optB86b-vdW run on Ga5AlP5As (P1) finished: calculated widest gap near the Fermi level = 0.607 eV, calculated gap between filled and empty levels = 0.607 eV
HSE06 run on yttrium oxytungstate (P4_2/mnm, #136) finished: calculated widest gap near the Fermi level = 4.057 eV, calculated gap between filled and empty levels = 4.057 eV
PBEsol run on Y2Sc3InN6 (Pmmm, #47), point defect Mg(In), sublattice concentration 1/4 finished: calculated widest gap near the Fermi level = 0.344 eV, calculated gap between filled and empty levels = 0.000 eV
r2SCANh+SOC run on scheelite lutetium vanadate, point defect Sb(V), sublattice concentration 1/4 finished: calculated widest gap near the Fermi level = 4.064 eV, calculated gap between filled and empty levels = 4.064 eV [expt.: undoped LuVO4 (I41/amd): band gap 3.87 eV (luminescence excitation spectra)]